First-principles data

When AlGaNP (space group R3m) (P = 4 GPa) is calculated with SCAN+rVV10, the computed band gap is 0.00 eV.

We ran r2SCAN0 on YLaO₄ (space group Cm) (in the unit cell of LuYO₄) and found that its computed band gap is 6.71 eV.

We ran HSE12 on Nb₄C₃N (space group P4/mmm) (in the unit cell of Hf₄C₃N) and found that its computed band gap is 0.00 eV.

We ran DD-RSH-CAM on sodium gallate (space group R3̄m) ((0001)-plane biaxial strain: +3%) and found that its computed band gap is 6.34 eV.

When YIn₃Sb₂Te₆ (space group Cm) is calculated with HSE06 hybrid DFT, the computed band gap is 0.90 eV.

We ran optB88-vdW on BiIn₄Sb₃ (space group P4̄3m) and found that its computed band gap is 0.00 eV.

When SnCdAg₂SeS₃ (space group Pm) is calculated with DFT (PBEsol), the computed band gap is 0.00 eV.

When LuYLi₆P₄ (space group C2/m) is calculated with WC, the computed band gap is 0.19 eV.

When WP2 (space group Cmc21) (+1% biaxial strain in the (100) plane) is calculated with HSEsol+SOC, the computed band gap is 0.00 eV. As measured, unstrained WP2 (Cmc21) has a band gap of 0 eV (a metal, no gap).

We ran HSE06 hybrid DFT on CsRbLi3I5 (space group Cm) and found that its computed band gap is 4.85 eV.

When SnCd₂GeAs₄ (space group I4̄2m) is calculated with r2SCAN meta-GGA, the computed band gap is 0.00 eV.

We ran r2SCAN meta-GGA on delafossite silver aluminate (space group R3̄m) (uniaxial [11̄00] strain of -2.25%) and found that its computed band gap is 1.82 eV. Experimentally, unstrained AgAlO2 (3-layer polytype, R-3m) has a band gap of 3.2 eV (powder, diffuse reflectance).

When Zn₂AuCaSi (space group I4mm) is calculated with HSE12s, the computed band gap is 0.00 eV.

We ran AM05 on ZrZn (space group P3̄m1) (in the unit cell of MgZr) and found that its computed band gap is 0.00 eV.

When Al₃Ga₃InAs₇ (space group R3m) is calculated with AM05, the computed band gap is 0.27 eV.

When Y₄Ca₂SO₇ (space group R3m) is calculated with GW (G0W0 from r2SCAN), the computed band gap is 5.50 eV.